Calculated properties

gray tin (Sn), at 4 GPa by PBEsol -> bulk modulus 61 GPa [experiment: Sn (α (diamond cubic), Fd-3m) at ambient pressure: bulk modulus = 42.6 GPa]
cubic Mo₃Si in Pm3̄n, on the lattice of V3Si by PBEsol -> density of states within about 0.2 eV of the Fermi level 0.428 states/eV per atom
tetragonal PtTa₂W in P4/mmm by PBEsol -> density 18.73 g/cm³, mean distance to the nearest neighbour 2.778 Å, lattice constant a 4.406 Å, lattice constant c 3.383 Å, mean distance from the Ta site to its 12 nearest neighbours 2.890 Å
CuAu-ordered Ga₀.₅Al₀.₅As, +2.4% biaxial strain in the (110) plane, other dimensions held by HSE06 -> calculated smallest direct gap 1.489 eV
tetragonal AlC₂Sc₂ in I4/mmm by AM05 -> density of states within about 0.2 eV of the Fermi level 0.503 states/eV per atom
orthorhombic BaGe in Cmcm by r²SCAN -> volume 33.1 Å³ per atom [experiment: volume = 32.45 Å³/atom (diffraction)]
rock-salt CZr in Fm3̄m, -1.5% biaxial strain in the (001) plane by PBEsol -> density of states within about 0.2 eV of the Fermi level 0.149 states/eV per atom, Drude plasma energy (mean over directions) 3.250 eV, Drude plasma energy (in the basal plane) 3.278 eV, Drude plasma energy (along c) 3.194 eV, resistivity times mean free path, ρλ (mean over directions) 30.23 10⁻¹⁶ Ω m², resistivity times mean free path, ρλ (in the basal plane) 30.19 10⁻¹⁶ Ω m²
tetragonal TiW₂ in I4/mmm by PET-OMAD-S (machine-learned potential) (remark: without LO-TO splitting) -> highest zone-center phonon frequency 249 cm⁻¹
In3BP4 in P-43m by PET-OMAD-S (machine-learned potential) -> bulk modulus 80 GPa
cubic B₃InN₄ in P4̄3m, -0.75% biaxial strain in the (001) plane by MACE-MPA-0 (machine-learned potential) -> volume 8.1 Å³ per atom
hexagonal SbTi₃ in P6₃/mmc by r²SCAN+SOC (remark: doubtful: it includes the strain energy of another functional's geometry) -> formation energy -0.39 eV per atom
cubic TeZn in F4̄3m, +1% biaxial strain in the (001) plane by Stillinger-Weber (force field) -> energy relative to the unstrained cell 1.229 meV/atom, mean in-plane stress, positive in tension 0.700 GPa
cristobalite-like BO₄P, +1% biaxial strain in the (001) plane by LDA -> volume 10.3 Å³ per atom [experiment: unstrained BO4P (I-4): volume = 10.38 Å³/atom (diffraction)]
HfAu2Sn in Fm-3m by LDA -> lowest optical phonon at the zone centre (negative if imaginary) 86.16 cm⁻¹
tetragonal CNNbTi in P4/mmm by MACE-MPA-0 (machine-learned potential) -> elastic constant C44 138.4 GPa, Poisson's ratio (Hill average) 0.268, longitudinal speed of sound in a polycrystal 8.906 km/s, transverse speed of sound in a polycrystal 5.017 km/s, elastic Debye temperature 760.1 K [experiment: CNNbTi (alloy, Fm-3m): Poisson's ratio = 0.22 (sound velocity)]
rhombohedral KLaS₂ in R3̄m, +3% biaxial strain in the (0001) plane by PBEsol+D3(BJ) -> energy relative to the unstrained cell 12.90 meV/atom, mean in-plane stress, positive in tension 2.615 GPa
tetragonal CLi₂N₂ in I4/mmm, at 9 GPa by PBEsol -> change in volume -13.55 %
cubic Al₆La in Pm3̄m by MACE-MPA-0 (machine-learned potential) -> formation energy 0.60 eV per atom
β-N₃Na by SevenNet-0 (machine-learned potential) -> shear modulus (Hill average) 12.07 GPa, Young's modulus (Hill average) 31.58 GPa, elastic constant C11 36.16 GPa, elastic constant C12 12.07 GPa, elastic constant C13 19.88 GPa, elastic constant C33 102.1 GPa
rutile-type O₂Ru, -0.5% uniaxial strain along [110] by PBE -> density of states within about 0.2 eV of the Fermi level 0.589 states/eV per atom, energy relative to the unstrained cell 0.401 meV/atom, uniaxial stress, positive in tension -2.107 GPa
trigonal AlAsNY in P3m1 by MACE-MPA-0 (machine-learned potential) -> shear modulus (Hill average) 16.71 GPa, Young's modulus (Hill average) 46.87 GPa, elastic constant C11 136.1 GPa, elastic constant C12 85.72 GPa, elastic constant C13 51.95 GPa, elastic constant C33 95.74 GPa
vacancy-ordered double perovskite Cl₆Cs₂Sn, +1% biaxial strain in the (001) plane, other dimensions held by AM05 (remark: doubtful) -> hole mass (harmonic mean over directions) 2.229 m_e
tetragonal O₄SiZr in I4₁/amd by r²SCAN (remark: doubtful: it includes the strain energy of another functional's geometry) -> formation energy -3.47 eV per atom [experiment: formation enthalpy = -2024 kJ/mol (298 K, NIST-JANAF thermochemical tables)]
trigonal HgSe₂TeZn₂ in P3m1 by PBE -> lowest optical phonon at the zone centre (negative if imaginary) 27.29 cm⁻¹
rock-salt CdO, at 8 GPa by PBEsol -> bulk modulus 184 GPa [experiment: CdO (halite, Fm-3m) at ambient pressure: bulk modulus = 148 GPa (static compression)]
B2 AlCo in Pm3̄m, -0.8% biaxial strain in the (001) plane by EAM (force field) -> energy relative to the unstrained cell 0.150 meV/atom, mean in-plane stress, positive in tension -0.128 GPa
cubic AlNi₂Ti in Fm3̄m by SevenNet-0 (machine-learned potential) -> lowest optical phonon at the zone centre (negative if imaginary) 53.27 cm⁻¹
L10 PtZn by PBE -> resistivity times mean free path, ρλ (in the basal plane) 13.10 10⁻¹⁶ Ω m², resistivity times mean free path, ρλ (along c) 8.177 10⁻¹⁶ Ω m²
c-BP, +2.4% uniaxial strain along [001], other dimensions held by LDA -> mean electron effective mass 0.31 electron masses [experiment: unstrained BP (zincblende, F-43m): electron mass = 0.67 m_e (300 K)]
tetragonal Cd₂HgSSe₂ in I4̄m2 by r²SCAN -> hole mass (harmonic mean over directions) 0.159 m_e
Pb4TeSe3 in Pm-3m by PET-OMAD-S (machine-learned potential) -> formation energy -0.47 eV per atom
rhombohedral C₂HfTaV in R3m by PBEsol -> formation energy -0.62 eV per atom